Compound  Space group  Theory  Theoretical energy band gap [eV]  experiment
Ni₃Te₂  R32  r²SCAN  0.0  -
Na2SrGeS4  R3c  HSE  3.8  optical gap = 3.8 eV (at an unstated temperature, from the absorption edge)
Hg₂SiSe₄  I4̄  HSE  1.7  -
CsNa₂Li₄B₇O₁₄  P1̄  HSE  6.6  -
C₉H₁₀CuN₆O  P1̄  HSE  2.8  -
ScNiIrSn  F4̄3m  HSE  0.2  -
C26H37ClO6SSi  P1  r2SCAN+rVV10  2.7  -
Tl3Mn2SbSe6  C2/m  r2SCAN+rVV10  0.0  -
P₄O₇  P2₁/c  r2SCAN+rVV10  4.2  -
Y₃SbAs₂  Immm  HSE  0.0  -
Cs₂PbZr₃O₈  R3m  HSE  4.7  -
CaZr(PO4)2  Pnma  r²SCAN  5.1  -